Computed values

compound	space group	case	functional	remark	result	measured
Ba4TiSn3O12	Im-3m	-	MACE-MPA-0 (machine-learned potential)	-	shear modulus (Hill average) 86.70 GPa; Young's modulus (Hill average) 215.3 GPa; highest zone-centre vibration of the computed cell 689.5 cm⁻¹; energy of mixing from BaTiO3 and BaSnO3 in the R3m structure 7.364 meV/atom; Poisson's ratio (Hill average) 0.242; longitudinal speed of sound in a polycrystal 6.173 km/s	-
CsRbSe	P4/nmm	(100) slab, 5.7-Å-thick slab	PW91	doubtful: it includes the strain energy of another functional's geometry	surface energy 0.22 J/m²	-
Li	Cmcm	-	DFT (PBE)	-	density of states within about 0.4 eV of the Fermi level 0.469 states/eV per atom; Drude plasma energy (mean over directions) 6.492 eV; resistivity times mean free path, ρλ (mean over directions) 9.665 10⁻¹⁶ Ω m²	Li (Im-3m): plasma energy = 6.4 eV (Drude fit to optical data)
Cu2NiSn	Cmcm	(001) slab, 6.5-Å-thick slab	DFT (PBE)	-	surface energy 1.01 J/m²	-
MgO	-	(001) slab, 12.5-Å-thick slab	r2SCAN meta-GGA	-	theoretical smallest direct gap 4.328 eV	bulk MgO (magnesia, Fm-3m): band gap = 7.8 eV
ScBiSSeTe	-	atomically thin sheet	HSE06 hybrid DFT	-	theoretical band gap 1.26 eV	-
In2GaAl3N6	Cm	neutral vacant N site (Va_N) (next to 3 Al and 1 Ga), 36-atom host supercell	revPBE+D3	doubtful: the moment doesn't fit the electron count, so bands are partly filled on this k-mesh	net spin moment of the cell 0.850 μB; largest spin moment on one atom 0.163 μB	-
Al4Se3S	P3m1	neutral vacant Al site (Va_Al) (site 2 of 4), 32-atom host supercell	PBE+D3(BJ)	doubtful: the moment doesn't fit the electron count, so bands are partly filled on this k-mesh	net spin moment of the cell 0.556 μB; largest spin moment on one atom 0.030 μB	-
ZnSiSb2	R3m	(11-20) surface, 6.4 Å film	DFT (PBE)	-	surface energy 0.34 J/m²	-
AuCuSn2	Pnnm	-	DFT (PBEsol)	without LO-TO splitting	highest zone-center phonon frequency 216 cm⁻¹	-
SnSe2	I-42d	(110) slab, 10.2-Å-thick slab	r²SCAN+rVV10	-	ionization potential 6.18 eV	-
MnHg2S3	I-4m2	-	DFT (PBEsol)	-	largest spin moment on one atom 3.789 μB	-
IrCu	R-3m	(11-20) slab, 4.0-Å-thick slab	vdW-DF-cx	-	work function 4.39 eV	-
In4AlP4Sb	Cm	(010) slab, 8.4-Å-thick slab	DFT (PBEsol)	doubtful: it includes the strain energy of another functional's geometry	surface energy 0.64 J/m²	-
InGa5P3Sb2As	Pm	-	PBE+D3(BJ)	-	volume 24.4 Å³ per atom	-
rock-salt YN	-	(110) slab, 10.3-Å-thick slab	HSE06 hybrid DFT	-	theoretical smallest direct gap 1.555 eV	bulk YN (Fm-3m): smallest direct gap = 1.45 eV (powder, optical absorption edge)
cubic double perovskite Ba2NaOsO6	-	Rb at the Ba position (Rb_Ba), 1/8 substitution	DFT (PBE)	-	lattice constant a 8.374 Å; mean distance from the doped site to its 12 nearest neighbours 3.037 Å; change in volume per atom 0.617 %	-
γ-In2Se3	P61	-	PBE0@PBE	-	theoretical widest gap near the Fermi level 2.522 eV; theoretical gap between filled and empty levels 2.522 eV	band gap = 1.81 eV (γ)
RuCo5	P2/m	(001) slab, 18.6-Å-thick slab	DFT (PBE)	-	density of states within about 0.2 eV of the Fermi level 1.173 states/eV per atom; spin polarisation near the Fermi level -48.24 %; largest spin moment on one atom 1.936 μB	-
ZrN	P63/mmc	(10-10) slab, 13.8-Å-thick slab	DFT (PBE)	-	surface energy 2.04 J/m²	-
WTaSeTe3	P3m1	In at the W position (In_W), 1/4 substitution	rev-vdW-DF2	-	density of states within about 0.4 eV of the Fermi level 0.674 states/eV per atom	-
fluorite-type CoSi2	-	neutral Si-on-Co antisite defect (Si_Co), 24-atom host supercell	WC	-	density of states within about 0.4 eV of the Fermi level 0.256 states/eV per atom	-
NbRuAl2	I-4m2	(100) surface, 3.9 Å film	DFT (PBE)	-	work function 3.95 eV	-
MoPt2-type VPt2	-	(001) slab, 16.8-Å-thick slab	DFT (PBE)	-	mean distance to the nearest neighbour 2.699 Å; distance between the film's outermost nuclei 15.28 Å; shortest distance between two atoms 2.693 Å	-
L12 ZrIr3	Pm-3m	(111) slab, 4.6-Å-thick slab	r2SCAN meta-GGA	doubtful: it includes the strain energy of another functional's geometry	surface energy 2.42 J/m²	-
WMoN2	Imm2	(100) surface, 5.7 Å film	DFT (PBE)	doubtful	density of states within about 0.2 eV of the Fermi level 0.374 states/eV per atom	-
LiBC	P63/mmc	Mg substituting for Li, 1 in 18	PET-OMAD-S (machine-learned potential)	-	substitution energy 0.40 eV	-
Ba2ZnS3	Pnma	-	PET-MAD-S 1.6+D3(BJ) (machine-learned potential)	-	formation energy -2.08 eV per atom	-
hcp Cd	P63/mmc	(0001) surface, 5.6 Å film	PBEsol+SOC	-	theoretical band gap 0.00 eV	bulk Cd (P63/mmc): band gap = 0 eV (a metal, no gap)
InB3N2P2	Cm	-	PET-OMAD-S (machine-learned potential)	-	volume 12.8 Å³ per atom	-
InGaP2	P3m1	neutral vacant P site (Va_P) (next to 1 Ga and 3 In), 36-atom host supercell	PBE+D3(BJ)	-	theoretical widest gap near the Fermi level 0.653 eV; theoretical gap between filled and empty levels 0.000 eV	undoped InGaP2 (phase not stated): band gap = 1.8 eV
Al2Ga4P3As3	P1	neutral Ga-on-Al antisite (next to 1 As and 3 P), 36-atom cell	HSE06@PBE	-	theoretical widest gap near the Fermi level 2.170 eV; theoretical gap between filled and empty levels 2.170 eV	-